Calculated properties

Task: estimate the DFT-LDA result for Cu2CaSiS4 in I-42m.
Answer: volume 18.7 Å³/atom

Task: estimate the r²SCAN result for cotunnite-type calcium fluoride.
Answer: volume 12.3 Å³/atom
In experiments on CaF2 (Fm-3m), the volume is 13.59 Å³/atom (diffraction).